Computed values

Task: estimate the r2SCAN-D4//PBE0-D3(BJ) result for the gas-phase reaction MoOF4 + SiH4 → Mo(O)HF3 + SiH3F (remark: not checked against measurements).
Answer: one-step activation enthalpy at 298 K relative to the separated reactants 86.7 kJ mol⁻¹

Task: estimate the ωB97X-D3(BJ) result for gaseous IrS3⁺ (singlet, rearranged, cation of: iridium trisulfide) (remark: lacks the spin-orbit correction).
Answer: ZPE 0.127 eV

Task: estimate the HSE06 at r2SCAN's lattice result for a Zr atom occupying a La lattice site neighboring interstitial O (Zr$_\text{La}$–O$_\text{i}$) in A-type lanthanum oxide (charge -1, C3 but nearly C3v symmetry, local vibrational mode: the 2nd highest of 2, mostly of atoms other than the defect's O) (remark: its lab check passed, but had no case like this).
Answer: harmonic frequency 620 1/cm

Task: estimate the harmonic transition-state theory on RPBE//rev-vdW-DF2 result for the elementary step Mo(NH$_2$)F$_4$* → Mo(NH$_2$)F$_3$* + F* on β-Mo$_2$N(001) (Mo/N termination).
Answer: base-10 logarithm of the forward reaction rate constant in s⁻¹ at 200 °C 5.3, base-10 logarithm of the forward reaction rate constant in s⁻¹ at 300 °C 6.7, base-10 logarithm of the forward reaction rate constant in s⁻¹ at 400 °C 7.7 and common logarithm of the rate constant of the back reaction in s⁻¹ per site, at 300 °C and unit coverages 4.3

Q: What does ωB97M-V without VV10//ωB97X-D3(BJ) give for gaseous ZnEt(SiMe3) (name: ethyl(trimethylsilyl)zinc)?
A: The dipole moment is 0.36 D.

Task: estimate the ωB97M-V//ωB97X-D3(BJ) result for the dipolar dissociation (DD) channel e⁻ + RuO(OH) → [OH]⁻ + [RuO]⁺ + e⁻ (gas phase) (remark: not checked against measurements; a ground state's spin is unsure).
Answer: 0 K thermochemical limit for the reaction 10.50 eV

Task: estimate the r2SCAN-D4//ωB97X-D3(BJ) result for the electron-impact fragmentation of SiHFCl$_2$ gas into the cation SiHCl$_2$⁺ and the atomic anion F⁻ (remark: not checked against measurements).
Answer: 0 K thermochemical limit for the reaction 11.12 eV

Q: What does HSE06-D3//r2SCAN+rVV10 give for SiCl$_4$ on clean GaSb(110) (coverage 0.63 per nm², intact) (remark: the same calculation in r2SCAN+rVV10 missed its lab check)?
A: The adsorption energy (negative if bound) is -0.65 eV.

Q: What does PBEsol ΔSCF on HSE06 geometries give for an O atom (bonded to 4 Al at 1.80 to 1.98 Å; 2.4 Å into the amorphous Al2O3 from the interface) in a stack of amorphous Al2O3 on amorphous Si3N4 (remark: atoms' shifts narrowly missed their lab check; one small model of the interface)?
A: The core-level shift (CLS) of O 1s from its mean binding energy at interior sites of the amorphous Al$_2$O$_3$ is 0.48 eV, the O 1s BE shift due to initial-state effects, relative to the average BE inside the a-Al$_2$O$_3$ layer is 0.66 eV and the ΔBE(O 1s) from final-state screening (vs. a-Al$_2$O$_3$ interior average) is -0.18 eV.

Task: estimate the LAK on r2SCAN geometries result for a Ga atom (bonded to 4 O; 3.23 Å from the defect) at interstitial H (charge -1; as H on metal; nearest metals Zn at 1.6 Å, In at 2.1 Å, Ga at 2.4 Å, Ga at 3.1 Å and Ga at 3.2 Å) in a-InGaZnO (In:Ga:Zn = 1:3:2) (remark: such values missed their lab check; a learned potential made the glass; usually not the lowest form at this charge; includes a lasting rearrangement of the glass).
Answer: C_Q(⁷¹Ga) 18.6 MHz

Q: What does transition-state theory on rev-vdW-DF2//r2SCAN+rVV10 give for the reaction Si-H* + PCl3 → Si-Cl* + PHCl2 on Si(100)-(2×1), with one H on each dimer atom (1.18 nm² cell, gas at 10 Pa) (remark: this method missed its lab check on sticking probabilities)?
A: The E$_a$(from adsorbed state, 250 °C) in the Arrhenius rate law is 1.08 eV, the log10 of the first-order rate constant for reaction of the adsorbed species, in s⁻¹, at 250 °C is 2.1, the decadic logarithm of the reverse reaction rate constant, k in s⁻¹, at 250 °C is -2.7 and the log10 of the reactive uptake coefficient at 250 °C is -11.7.

Q: What does PBE0-D3(BJ)//ωB97X-D3(BJ) give for the gas-phase dissociation AlMeEt → AlEt + CH3 (remark: not checked against measurements)?
A: The bond dissociation energy at 0 K is 2.02 eV.

In experiments on Ta2C (P-3m1), the volume is 13.77 Å³/atom (293 K, diffraction).
Q: What does rev-vdW-DF2 give for α-tantalum hemicarbide (No. 164)?
A: The atomic volume is 13.8 Å³/atom.

Q: What does GGA-PBEsol give for SrNi$_{12}$B$_6$ (No. 166) (r2SCAN structure)?
A: The mean Fermi velocity v$_F$ is 2.96 ×10⁵ m/s.

Q: What does RPBE//rev-vdW-DF2 give for MoOI_ads → MoI_ads + O_ads on silicon-terminated Mo$_3$Si(110) (remark: this method puts whole depositions too far uphill)?
A: The reaction energy for separately adsorbed reactants and products is 0.25 eV.

Q: What does PW6B95-D3(BJ)//ωB97X-D3(BJ) give for the gas-phase oxidative-addition pathway from RhCl(PF3) + H2O to RhH(OH)Cl(PF3) (remark: the same calculation in ωB97M-V missed its lab check on activation energies)?
A: The enthalpic barrier at 298 K from infinitely separated reactants along the singlet reaction path is 26.9 kJ mol⁻¹.

Q: What does r2SCAN+rVV10 on rev-vdW-DF2 geometries give for an ordered monolayer of the amine C8H19N (R-NH2 → RNH2*, R = octyl) on clean Co(0001) (remark: not checked against measurements; a small difference, which magnifies errors)?
A: The incremental reaction energy per added molecule (3.81 → 4.76 nm⁻², negative if exothermic) is -0.9 eV and the incremental reaction energy per added molecule (4.76 → 5.44 nm⁻², negative if exothermic) is -0.9 eV.

Q: What does r²SCAN give for polar orthorhombic (Pca21) Hf0.5Zr0.5O2 with Ti on 3.12% of the cation sites (stress-free, one quasi-random Zr16Hf15TiO64 cell)?
A: The mean static k value at fixed strain is 25.0, the static dielectric constant for E ∥ a (long axis), clamped cell is 21.5, the b-axis static k value at fixed strain is 27.3 and the static dielectric constant parallel to the polarization axis c at constant strain is 26.3.

Q: What does RPBE give for the Σ3 (111)[1-10] symmetric tilt grain boundary in rock-salt HfN (remark: not checked against measurements)?
A: The work of separation is 4.27 J/m².

Q: What does HSE06-D3(BJ)//r2SCAN+rVV10 give for the reaction [CHO2]* + Ru(EtCp)2 → EtCp* + [CHO2]Ru(EtCp) (Ru(EtCp)2 = bis(ethylcyclopentadienyl)ruthenium) at a full inhibitor layer of HCOOH (bound by HCOOH + OH* → CHO2* + H2O; 4.1 per nm²), less one molecule per cell, on a-SiO$_2$ (4.1 OH/nm²) (1.45 nm² cell) (remark: not checked against measurements; one patch of a glass that a learned potential made; the slab has a lower form)?
A: The adsorbed-product state energy with respect to the isolated reactants is 1.61 eV.

Task: estimate the r2SCAN+rVV10 result for the reaction Mo(MeCp)(CO)2(NO) → O* + C8H7MoNO2* (Mo(MeCp)(CO)2(NO) = dicarbonyl(methylcyclopentadienyl)(nitrosyl)molybdenum) at a full inhibitor layer of (dimethylamino)trimethylsilane (bound by SiMe3(NMe2) → SiC5H14N* + ½ H2; 2.0 per nm²), less one molecule per cell, on clean Mo(110) (1.54 nm² cell) (remark: an unconfirmed saddle).
Answer: Bader net atomic charge of the reacting Mo at the saddle point 0.49 e, Bader net atomic charge of the reacting N at the saddle point -0.95 e and Bader net atomic charge of the reacting O at the saddle point -0.79 e

Task: estimate the RPBE on r2SCAN+rVV10 geometries result for one Ag atom on free-standing graphene with a Stone-Wales defect (remark: not checked against measurements; the atom heals the defect).
Answer: energy barrier for passing through the monolayer from the landing site 5.97 eV

Q: What does r²SCAN give for As on Hf's site in monoclinic HfO2 (P21/c) (charge -1, atom: As with 3 O at 1.83 to 1.87 Å, part of the defect)?
A: The net Bader charge on As in the ground state is 1.82 e.

Task: estimate the r2SCAN+rVV10 result for the removal of one surface atom as TiBr4(g) on initially bare rutile-phase TiO$_2$(110) with O replaced by Br (2 Br per O) at an areal density of 1.7 O nm⁻² (1.15 nm² cell) (remark: not checked against measurements; a rebuilt layer, which a real surface needn't reach; an upper bound; sensitive to the slab's thickness).
Answer: E$_{removal}$ (easiest site found, any ligands from the surface) 4.12 eV